| Formula | Space group | Case | Functional | Result | experimental value |
|---|---|---|---|---|---|
| MnSn2O6 | No. 136 | - | r2SCAN+U | G-modulus 107 GPa; elastic modulus 275 GPa | - |
| Nb2PtTe6 | C2/m | - | vdW-DF-cx | crystal density 8.11 g/cm³; decomposition energy (negative if stable) 49 meV atom⁻¹; DOS at the Fermi level 0.21 per eV per atom | - |
| Ba2GaHP4O14 | P-1 | - | an estimate of Ce³⁺'s light (r2SCAN+U ΔSCF and a learned potential's force constants, scaled to measurement) | predicted energy of the 5d–4f luminescence of Ce³⁺ 4.13 eV | - |
| (001)-oriented Ag2CdSiSe3S surface | No. 8 | - | DD-RSH-CAM, as a correction to r2SCAN+rVV10 | depth of the valence band maximum below the vacuum level from DD-RSH-CAM 5.60 eV; EA (DD-RSH-CAM) 3.61 eV | - |
| MgZn2As2 | P-3m1 | - | r2SCAN+rVV10 | ΔE_f -0.43 eV atom⁻¹ | - |
| CdAlSbTe | R3m | (11-20) surface | the study of adsorption in HSE06 (starting from r2SCAN+rVV10's structures) | HSE06 adsorption energy of H 0.40 eV | - |
| spinel MgSc2S4 | - | - | HSE06 | calculated band gap E_g 2.63 eV | band gap 3.0 eV (powder, 300 K, optical) |
| MgInAlO4 | Cmcm | - | r2SCAN | total magnetic moment per atom 0.00 μ_B/atom | - |
| ordered Hg0.2Cd0.8Te | No. 160 | - | r2SCAN | crystal density 6.06 g/cm³; decomposition energy (negative if stable) 2 meV atom⁻¹; energy of cohesion 2.10 eV atom⁻¹ | - |
| CsTeSe3 | P21/c | - | r2SCAN+rVV10 | crystal density 4.92 g/cm³; decomposition energy (negative if stable) -19 meV atom⁻¹; energy of cohesion 2.85 eV atom⁻¹ | - |
| Sc3AsTe3 | No. 221 | - | r2SCAN+rVV10 | bulk modulus 68 GPa | - |
| Tm2GeS | No. 166 | - | r2SCAN | ΔE_f -1.66 eV atom⁻¹ | - |